Calculated properties

When Rb3SiS3 [C2/m] is calculated with r2SCAN+rVV10, the mean atomic volume is 29.8 Å³ per atom.

We ran r2SCAN+U on Cr3K2F9 [Cm] and found that its mean atomic volume is 14.2 Å³ per atom.

When NiLiO2 [P21/c] is calculated with r2SCAN+rVV10, the mean atomic volume is 8.2 Å³ per atom.

We ran r²SCAN on AlLaF6 [Fm-3m] and found that its mean atomic volume is 17.7 Å³ per atom.

When BaCdAs [Cmcm] is calculated with r²SCAN, the mean atomic volume is 33.2 Å³ per atom.

When CsBi2F7 [C2/c] is calculated with PBE, the mean atomic volume is 20.0 Å³ per atom.

When In2CdHf4 [Cmmm] is calculated with r²SCAN, the mean atomic volume is 21.3 Å³ per atom.

We ran PBE on TiNi3 [R-3m] and found that its mean atomic volume is 11.8 Å³ per atom. In experiments on TiNi3 (P63/mmc), the volume is 11.67 Å³/atom (diffraction).

When NaCaAs [P4/nmm] is calculated with PBE, the mean atomic volume is 30.5 Å³ per atom.

We ran PBE on MnCr2P [I-42m] and found that its mean atomic volume is 11.4 Å³ per atom.

We ran r²SCAN on ThTi2N4 [Cmmm] and found that its mean atomic volume is 12.8 Å³ per atom.

When SnCuBa2O5 [P4/mmm] is calculated with r2SCAN+rVV10, the mean atomic volume is 14.6 Å³ per atom.

We ran r²SCAN on Li5Mn6N6 [C222] and found that its mean atomic volume is 10.9 Å³ per atom.

We ran r2SCAN+rVV10 on CrF3 [R-3c] and found that its mean atomic volume is 11.3 Å³ per atom.

When LaCI [C2/m] is calculated with r2SCAN+rVV10, the mean atomic volume is 28.4 Å³ per atom.

We ran r²SCAN on FeV4B2P [I4/mcm] and found that its mean atomic volume is 10.5 Å³ per atom.